{"compound": "rock-salt potassium chloride", "system": "substitutional Te impurity at the Cl site, 1 in 16", "method": "optB88-vdW", "calculated widest gap near the Fermi level [eV]": 3.468, "calculated gap between filled and empty levels [eV]": 0.000, "experimental value": "undoped KCl (rock-salt, Fm-3m): band gap 8.5 eV (approximate)"}
{"compound": "MoO₆W", "space_group": "Pm", "system": "ultrathin sheet, 2 layers", "method": "DFT (LDA)", "calculated smallest direct gap [eV]": 1.712}
{"compound": "bct indium(001) surface", "system": "6.9 Å film", "method": "DFT-PBE", "surface energy [J/m2]": 0.36, "experimental value": "In (I4/mmm): mean surface energy 0.63 J/m² (generally measured just below the melting point)"}
{"compound": "Cs₂F₆HgMn", "space_group": "Fm3̄m", "method": "PET-OMat-S (machine-learned potential)", "elastic constant C11 [GPa]": 33.95, "elastic constant C12 [GPa]": 2.95, "elastic constant C44 [GPa]": -2.27}
{"compound": "orthorhombic Ni₃Sn₂(001) surface", "system": "4.1 Å film", "method": "DFT-PBE", "mean distance to the nearest neighbour [Å]": 2.500, "distance between the film's outermost nuclei [Å]": 3.090, "shortest distance between two atoms [Å]": 2.421}
{"compound": "As₂HgO₆(112̄0) surface", "space_group": "P3̄1m", "system": "9.9 Å film", "method": "HSE06@PBE", "ionization potential [eV]": 8.22}
{"compound": "potassium (K)", "space_group": "Im3̄m", "method": "DFT-PBE", "volume [Å³/atom]": 73.5, "experimental value": "volume 71.77 Å³/atom (66 K, diffraction)"}
{"compound": "cadmium chloride (CdCl₂)", "space_group": "R3̄m", "method": "vdW-DF-cx", "remark": "doubtful", "hole mass (harmonic mean over directions) [m_e]": 1.536}
{"compound": "CoFe₃Ni₂", "space_group": "P4/mmm", "method": "MACE-MPA-0 (machine-learned potential)", "formation energy [eV/atom]": -0.01}
{"compound": "hcp silver(0001) surface", "system": "9.6 Å film", "method": "SCC-DFTB (tight binding)", "density of states within about 0.2 eV of the Fermi level [states/eV per atom]": 0.362}
{"compound": "AsCaHg", "space_group": "P6̄2m", "method": "PBE+D3(BJ)", "density of states within about 0.4 eV of the Fermi level [states/eV per atom]": 0.380}
{"compound": "211 MAX phase vanadium aluminum carbide", "system": "substitutional Mo impurity at the vanadium site, 1 in 16", "method": "DFT (LDA)", "remark": "doubtful: it includes the strain energy of another functional's geometry", "substitution energy [eV]": 0.62}
{"compound": "In2GaAlS6", "space_group": "R3", "system": "neutral Al-on-In antisite (site 2 of 2), 30-atom cell, from the pure elements", "method": "SevenNet-0 (machine-learned potential)", "formation energy [eV]": -0.98}
{"compound": "zinc-blende GaAs", "space_group": "F-43m", "system": "neutral As vacancy, 32-atom cell, Ga-rich", "method": "SevenNet-l3i5 (machine-learned potential)", "formation energy [eV]": 1.95}
{"compound": "tricalcium tungstate (Ca₃WO₆)", "space_group": "P2₁/c", "method": "WC", "remark": "doubtful: it includes the strain energy of another functional's geometry", "formation energy [eV/atom]": -2.89, "experimental value": "formation enthalpy -2933 kJ/mol (298 K)"}
{"compound": "O₈Ti₂VW", "space_group": "Cm", "method": "DFT-PBEsol", "density [g/cm³]": 5.263, "mean distance to the nearest neighbour [Å]": 1.864, "lattice constant a [Å]": 12.17, "lattice constant b [Å]": 3.815, "lattice constant c [Å]": 6.521, "β of the conventional cell [°]": 107.1}
{"compound": "Cd₂Te₃Zn", "space_group": "Cmc2₁", "method": "DFT-PBEsol", "volume [Å³/atom]": 32.1}
{"compound": "Sb₂SnTe₄", "space_group": "R3̄m", "method": "r2SCAN+rVV10", "remark": "doubtful: it includes the strain energy of another functional's geometry", "formation energy [eV/atom]": -0.18, "experimental value": "formation enthalpy -143.6 kJ/mol (298 K, EMF measurements)"}
{"compound": "hafnium oxide (HfO₂)", "system": "(101)-oriented film, about 9 Å thick", "method": "HSE06@PBE", "ionization potential [eV]": 7.96}
{"compound": "Ta2O5", "space_group": "Pmmn", "method": "DFT-PBEsol", "lattice constant a [Å]": 3.829, "lattice constant b [Å]": 12.97, "lattice constant c [Å]": 3.853, "density [g/cm³]": 7.667, "mean distance to the nearest neighbour [Å]": 1.918, "shortest distance between two atoms [Å]": 1.892, "experimental value": "Ta2O5 (phase not stated): density 7.93 g/cm³ (298 K)"}
{"compound": "nickel(III) oxide (Ni₂O₃)", "space_group": "R3̄c", "method": "DFT-r2SCAN", "magnetic moment [μB/atom]": 0.40}
{"compound": "MoS₄W", "system": "neutral vacancy on the S sublattice (next to 2 Mo and 1 W) in a sheet, 36-atom cell", "method": "DFT-PBE", "height between the outermost atoms [Å]": 3.224, "mean outward shift of the defect site's first shell of neighbours [Å]": -0.010, "largest shift of a host atom [Å]": 0.087}
{"compound": "Ag₂O₄SnZn", "space_group": "C2/m", "method": "PBE0@PBE", "calculated band gap [eV]": 2.14}
{"compound": "NiAs-type chromium monotelluride(112̄0) surface", "system": "8.1 Å film", "method": "DFT-HSE06", "remark": "doubtful: this k-mesh is coarse for a metal", "work function [eV]": 4.42}